* KNi2O4 (space group P21/m): r2SCANh computed Eg^dir 1.44 eV, density ρ 4.25 g cm⁻³
* monoclinic BaF10Te2 (space group C2/c): HSE06+D3 computed Eg^dir 6.83 eV, density ρ 4.93 g cm⁻³, decomposition energy (negative if stable) -30 meV per atom
* half-Heusler IrSbTi (space group F-43m): r2SCAN meta-GGA computed Eg^dir 1.94 eV [lab value: smallest direct gap = 2.4 eV (powder, diffuse reflectance)]
* triclinic CmPS3 (space group P-1): r2SCAN+rVV10 computed Eg^dir 0.43 eV
* K5AgS2 (space group I4/mcm): HSE06 hybrid DFT computed Eg^dir 1.95 eV, computed fundamental gap including spin–orbit effects 1.76 eV
* cubic BeTe (space group F-43m): HSE06 hybrid DFT computed Eg^dir 4.49 eV [lab value: smallest direct gap = 4.1 eV (298 K)]
* rhombohedral In2NiO5 (space group R-3): r2SCAN+U computed Eg^dir 1.22 eV
* orthorhombic Cl2FGa (space group Cmc21): r2SCAN+rVV10 computed Eg^dir 4.78 eV
* tetragonal Mo2O6Sn (space group P42/mnm): r2SCAN+U+rVV10 computed Eg^dir 0.13 eV
* orthorhombic BeMgO2 (space group Pmn21): r2SCAN meta-GGA computed Eg^dir 5.61 eV
* cubic Al2Ca3F12 (space group Ia-3d): HSE06 hybrid DFT computed Eg^dir 10.00 eV
* CsAlCl3 (space group R-3m): HSE06 hybrid DFT computed Eg^dir 5.10 eV
* triclinic Cr3Gd2S12 (space group P-1): HSE06 hybrid DFT computed Eg^dir 0.89 eV
* monoclinic Mg3(BO3)(CO3)(OH) (space group Cm): HSE06 hybrid DFT computed Eg^dir 7.04 eV, density ρ 2.87 g cm⁻³, decomposition energy (negative if stable) 59 meV per atom
* hexagonal BaCdFP (space group P63mc): HSE06 hybrid DFT computed Eg^dir 1.87 eV
* tetragonal Cu2GeS6Sb2 (space group P-42c): HSE06 hybrid DFT computed Eg^dir 1.86 eV, computed fundamental gap including spin–orbit effects 1.76 eV
* monoclinic ordered Ba0.4Ca0.6O (space group C2/m): r2SCAN meta-GGA computed Eg^dir 2.90 eV
* triclinic Mg6Mo2O9 (space group P-1): r2SCAN+U computed Eg^dir 3.33 eV
* Zn2TeSe (space group I-42d): r2SCAN+rVV10 computed Eg^dir 1.77 eV [lab value: ZnSe0.5Te0.5 (alloy, F-43m): band gap = 2.12 eV]
* tetragonal Cs3IS (space group P4/nmm): HSE06 hybrid DFT computed Eg^dir 2.80 eV
* BaAl2O3(TeO3) (space group Pmn21): r2SCAN meta-GGA computed Eg^dir 4.64 eV
* cubic ordered Tm2Se1.5S1.5 (space group I213): HSE06 hybrid DFT (remark: 4f levels left out) computed Eg^dir 2.87 eV
* tetragonal CrNbO4 (space group I41md): r2SCAN+U computed Eg^dir 2.30 eV [lab value: CrNbO4 (alloy, P42/mnm): band gap = 2.39 eV (UV-vis diffuse reflectance)]
* cubic AgAuCs2 (space group Fm-3m): HSE06 hybrid DFT computed Eg^dir 0.98 eV, computed fundamental gap including spin–orbit effects 0.24 eV